Calculated properties

MACE-MPA-0 (machine-learned potential) predicts that NbNiSi (F4̄3m, cubic) has an incompressibility of 176 GPa.

RPBE predicts that cubic perovskite KMgF3 (Pm-3m) (+1% biaxial strain in the (110) plane) (remark: without LO-TO splitting) has a top zone-centre optical mode of 373 1/cm. When unstrained KMgF3 (Pm-3m) is measured, the highest zone-centre phonon is 456.7 cm⁻¹ (single crystal, infrared reflectivity at room temperature).

PBE predicts that CsBiF₆ (R3̄, rhombohedral) (+0.5% (0001) biaxial strain) has a unit-cell parameter a of 8.289 Å, a lattice parameter c of 8.451 Å, a ρ_calc of 4.516 g/cm³, an average nearest-neighbor distance of 2.187 Å, a minimum distance from F to its nearest neighbors of 2.041 Å and a largest F–ligand distance in the first coordination shell of 2.041 Å. Experimentally, unstrained CsBiF6 (R-3) has a = 7.93, c = 8.27 Å (powder).

optB88-vdW gives In (R-3m) an average volume per atom of 28.5 A^3/atom. Measurements on In (I4/mmm) find a volume of 25.49 Å³/atom (diffraction).